Computed values

hexagonal caesium dicyanamide (CsC2N3) (No. 189) | r2SCAN | formation energy -0.23 eV atom⁻¹
orthorhombic RbTe (No. 55) | r2SCAN+rVV10 | crystal density 4.58 g/cm³ | decomposition energy ΔE_d (compound minus competing phases) -26 meV/atom | cohesive energy (E_coh) 2.70 eV atom⁻¹
MnGa2S4 (Pna21) | r2SCAN | volume 22.1 A^3/atom [experiment: MnGa2S4 (C2/c): volume 20.77 Å³/atom (diffraction)]
SiF4 (I-43m) | HSE06 | theoretical direct band gap 11.13 eV